Calculated properties

With DFT (r2SCAN), we obtain for tin monophosphide (SnP) [I4mm] a cell parameter a of 3.835 angstrom and a cell parameter along the c axis of 6.086 angstrom. As measured, it has a = 3.831, c = 5.963 Å.

With r²SCAN with HSE06 band edges, we obtain for P on N's site in wurtzite InN [P63mc] (with chemical potentials relative to the elements of -1.29 eV for P and -0.2 eV for N) (remark: an unsure finite-size correction; not converged with the cell's size; not checked against measurements) a defect formation energy of the +3 charge state for E_F at the valence band edge of 2.15 eV.

Calculations on a N–N defect pair (N_O–N_O) in m-hafnium dioxide (charge +1, spin 1/2, on the O site with 3 Hf at a mean 2.08 Å and the O site with 3 Hf at a mean 2.08 Å, about C1 symmetry, nucleus: Hf with 5 O at 2.09 to 2.17 Å and 2 N at 2.10 to 2.19 Å, 2.1 Å from the atom with the most spin) with DD-PBE0 on HSE06 geometries yield a net unpaired spin inside the atomic Voronoi polyhedron of 0.000 electrons.

With ωB97M-V//ωB97X-D3(BJ), we obtain for the gas-phase ion-pair formation e⁻ + SiMe(NMe2)3 → Si(NMe2)3⁺ + CH3⁻ + e⁻ (remark: not checked against measurements) a thermodynamic threshold (T = 0 K) of 8.77 eV.

With BEEF-vdW on rescaled rev-vdW-DF2 geometries, we obtain for F in place of one Ta atom 3.3 Å below the Si-terminated TaSi2(10-12) surface (F relaxes off the site) (remark: the same calculation in rev-vdW-DF2 missed its lab check on pure metals; a host atom moved far off its site; metastable, as the impurity lies lower away from the site) an energy to replace one tantalum atom with fluorine, referred to gaseous HF less half a molecule of H₂ and to solid tantalum of 4.29 eV and a segregation energy ΔE_seg referenced to a like site 4.2 Å beneath the surface (negative values favour this site) of -0.25 eV.

Calculations on the reaction H(surface) + 1/2 I2(g) → I(surface) + 1/2 H2(g) on Si₀.₅Ge₀.₅(100)-(2×1) with one H per dimer atom, after I substitution of 3.3 H per nm² (in-plane supercell area: 1.23 nm2) with rev-vdW-DF2//r²SCAN+rVV10 (remark: r2SCAN+rVV10 missed its lab check on metals; one random arrangement of the alloy) yield a mean ΔE_rxn from zero up to this coverage of -1.02 eV.

Calculations on the gas-phase reaction Ru(dmbd)(CO)3 → Ru(CO)3 + dmbd (dmbd: 2,3-dimethylbutadiene) with a collision-limit estimate on ωB97M(2)//PBE0-D3(BJ) (remark: not checked against measurements) yield a log10(k∞,max/s⁻¹) at 200 °C of -13.9, a log10(k∞,max/s⁻¹) at 300 °C of -7.9 and a log10(k∞,max/s⁻¹) at 400 °C of -3.8.

With HSE06-D3(BJ)//r²SCAN+rVV10, we obtain for the reaction [C6H5S]* + MoO2Cl2 → Cl* + [C6H5S]MoO2Cl at a full inhibitor layer of benzenethiol (bound by PhSH + OH* → C6H5S* + H2O; 2.7 per nm²) on amorphous Al₂O₃ with 7.2 OH/nm² (1.11 nm² periodic slab model) (remark: not checked against measurements; one patch of a glass that a learned potential made; the slab has a lower form) a reaction energy to the adsorbed products, relative to the separated reactants of -1.71 eV and a ΔE_rxn (separated reactants → separated products) of -0.09 eV.

Calculations on gaseous Ga(EtCp)Me2 (name: (ethylcyclopentadienyl)dimethylgallium) with ωB97X-D3(BJ) yield a shortest Ga–C bond length (central atom to ligand) of 1.957 angstrom, a maximum centre-to-ligand Ga–C distance of 3.140 angstrom, an angle C-Ga-C of 125 °, a smallest C-Ga-EtCp angle of 98 degrees and a largest C-Ga-EtCp angle of 137 degrees.

With PBEsol ΔSCF on r²SCAN+rVV10 geometries, we obtain for an F atom (in a molecule with no bond to the surface; bonded to H; accepting an H bond from O, donating an H bond to O) of intact adsorbed HF on amorphous SiO₂ with 4.1 OH groups/nm² (0.69 nm⁻² coverage) (remark: not checked against measurements; one small patch, and a learned potential made the glass; the surface is metastable, as it has a lower form) a ΔBE(F 1s) vs. F bonded to H in HF(g) of -1.74 eV.

Calculations on oxygen vacancy in amorphous mixed Ga–Zn oxide, metal ratio Ga:Zn = 1:1 (162-atom supercell, sample 4) with DD-PBE0 (remark: a learned potential made the glass; not checked against measurements; corrected for the glass's own relaxation) yield an effective long-range hopping barrier with the deepest site as energy zero, charge +2 of 2.06 eV.

Calculations on the AbA CaC AcA configuration of a WSe₂/MoSe₂/WSe₂ heterostack (bottom → top) (site order bottom to top, uppercase = anion, coherently strained layers) with rev-vdW-DF2 with spin-orbit coupling (remark: not checked against measurements) yield a K-point valence band edge referenced to the upper vacuum level of -5.031 eV, a contribution of layer 1 from the bottom to the valence band maximum of 99 %, a contribution of layer 2 from the bottom to the valence band maximum of 1 %, a contribution of layer 3 from the bottom to the valence band maximum of 0.00 %, a vacuum-aligned CBM at fractional position 0.56 along Γ→K (top-side vacuum reference) of -4.127 eV and a contribution of layer 1 from the bottom to the conduction band minimum of 12 %.

With ωB97M-V//ωB97X-D3(BJ), we obtain for the polar dissociation of an isolated TeCl₃ molecule to TeCl₂⁺ and Cl⁻ by electron impact (remark: not checked against measurements) a thermodynamic threshold (T = 0 K) of 6.77 eV.

With PBE0-D3(BJ)//ωB97X-D3(BJ), we obtain for the reactant complex (RC) of the oxidative addition PtCl₂(CO)₂(g) + CH₃CH₂I(g) → Pt(C₂H₅)Cl₂I(CO)₂(g) (calculated as a singlet) (remark: not checked against measurements) a ΔH(298 K) relative to separated reactants of -27.0 kJ mol⁻¹.

With r²SCAN+rVV10, we obtain for an m-Hf₀.₅Zr₀.₅O₂ (111) slab in vacuum (P21/c, 5 cation layers) (alternating Hf/Zr layers, coverage of 4 H₂O per 49 Å² surface cell on each side) (remark: not checked against measurements; sensitive to the arrangement of H) an average bond length of OH bonded to 2 cations on the surface with the lower vacuum level of 2.15 angstrom, an average Bader charge of OH bridging 2 cations on the termination with the lower vacuum level of -0.69 e, a mean d(cation–H₂O) for H₂O bonded to 1 cation on the face with lower E_vac of 2.36 angstrom and an average Bader charge of H₂O bonded to 1 cation on the surface with the lower vacuum level of 0.01 e.

With transition-state theory on rev-vdW-DF2//r²SCAN+rVV10 (no better than guessing on published processes), we obtain for the initial uptake of tricarbonyl(trimethylenemethane)ruthenium after the inhibitor butanethiol (100 Pa; a full layer wherever it stays) on clean platinum (111) versus OH-terminated amorphous SiO₂ (4.1 OH/nm²) (P_prec = 10 Pa) (remark: this method missed its lab check on sticking probabilities; first steps on ideal surfaces, not a film's selectivity; one patch of a glass that a learned potential made; the reference surface relaxed to a lower form; the slab has a lower form; this approach missed its lab check on selectivity; uptake on Pt(111) may be too low) a log10 uptake rate on Pt(111) minus log10 uptake rate on SiO₂ at 150 °C of -40.4.

With PBE0-D3(BJ) on r²SCAN+rVV10 geometries, we obtain for the reaction Zr-O + H2 → Zr-H + H-O of one molecule with one Zr-O bond in amorphous-phase ZrO₂ (for one 2.01 Å Zr–O bond chosen for its low-energy transition state, attacked Zr coordinated by 7 O, leaving O by 2 Zr, Zr–O–Zr angle 150°) (remark: the same calculation in r2SCAN+rVV10 missed its lab check on reaction energies; a learned potential made the glass; other bonds change too; the search is unsure in glasses with a metal; the attacked bond doesn't fully break) a reaction energy relative to the gas-phase molecule and the pristine glass (negative = exothermic) of 0.27 eV.

Calculations on the gas-phase dissociative ionization e⁻ + thd → (CH3)3CCCHC(O)C(CH3)3 + O⁺ + 2 e⁻ (parent molecule: the neutral radical of the 2,2,6,6-tetramethyl-3,5-heptanedionato ligand) with r²SCAN-D4//ωB97X-D3(BJ) (remark: not checked against measurements) yield a thermodynamic threshold (T = 0 K) of 19.07 eV.

Calculations on a C atom (bonded to 2 H, O and C) of intact adsorbed EtOH on clean, distorted cubic TaN(100) surface (0.65 nm⁻² coverage) with r²SCAN ΔSCF on r²SCAN+rVV10 geometries (remark: not checked against measurements; the thin slab distorts; the surface is metastable, as it has a lower form; the slab is probably too thin, so it may be 0.4 eV off; the hole is probably overscreened in this small cell) yield a core-level C 1s binding-energy shift (relative to C bonded to 2 H, O and C in gaseous EtOH, after adding the adsorbate-free surface's work function) of -1.13 eV and a final-state (screening) part of the C 1s shift (relative to C bonded to 2 H, O and C in gaseous EtOH, after adding the adsorbate-free surface's work function) of -2.34 eV.

Calculations on the reaction (1/2) W₂Br₈S₂(cr) → WBr₄S(g) (molecular crystal, sp. gr. P21/c, Z(primitive) = 2) with r²SCAN+rVV10//rev-vdW-DF2 (remark: the same calculation in rev-vdW-DF2 missed its lab check on differences between like compounds) yield an electronic energy change on sublimation (no vibrational terms) of 99.7 kJ mol⁻¹ and a sublimation enthalpy ΔH_sub at 298 K of 94.7 kJ mol⁻¹.

With ωB97M-V//ωB97X-D3(BJ), we obtain for the gas-phase ion-pair formation e⁻ + MoCp(NH2)2 → Mo(NH2)2⁺ + Cp⁻ + e⁻ (remark: not checked against measurements; a ground state's spin is unsure) a thermodynamic threshold (T = 0 K) of 8.51 eV.

Calculations on slip by 1/3[1-100] on (0001) in BeO [P63mc] (in the glide set, under 2% compressive biaxial strain in the plane) with LDA on r²SCAN geometries (remark: not checked against measurements) yield an unstable SFE with out-of-plane relaxation only of 2127 mJ/m² and a GSFE at full slip (normal relaxation only) of 45.4 mJ/m².

With ωB97M-V//ωB97X-D3(BJ), we obtain for the gas-phase ligand exchange Ru(C2H5)Cp(CO)2 + AlCl3 → Ru(C2H5)Cl(CO)2 + AlCpCl2 (remark: not checked against measurements) a heat of reaction ΔH at 298 K of 156.2 kJ mol⁻¹, a free enthalpy of reaction Δ_rG at 100 °C and 1 bar of 143.7 kJ mol⁻¹, a free enthalpy of reaction Δ_rG at 200 °C and 1 bar of 140.2 kJ mol⁻¹, a free enthalpy of reaction Δ_rG at 300 °C and 1 bar of 136.8 kJ mol⁻¹ and a free enthalpy of reaction Δ_rG at 400 °C and 1 bar of 133.3 kJ mol⁻¹.

Calculations on the reaction Si-H* + SiH3Cl → Si-Cl* + SiH4 on H-terminated Si(110) (one H per top-layer Si atom) (lateral cell area 1.25 nm², under 10 Pa of gas) with transition-state theory on rev-vdW-DF2//r²SCAN+rVV10 (remark: this method missed its lab check on sticking probabilities) yield a log₁₀ of the net reaction rate per surface site (s⁻¹) at 150 °C, side reactions ignored of -18.1, a log₁₀ of the net reaction rate per surface site (s⁻¹) at 250 °C, side reactions ignored of -14.5, a log₁₀ of the net reaction rate per surface site (s⁻¹) at 350 °C, side reactions ignored of -12.0 and a log₁₀ of the net reaction rate per surface site (s⁻¹) at 450 °C, side reactions ignored of -10.2.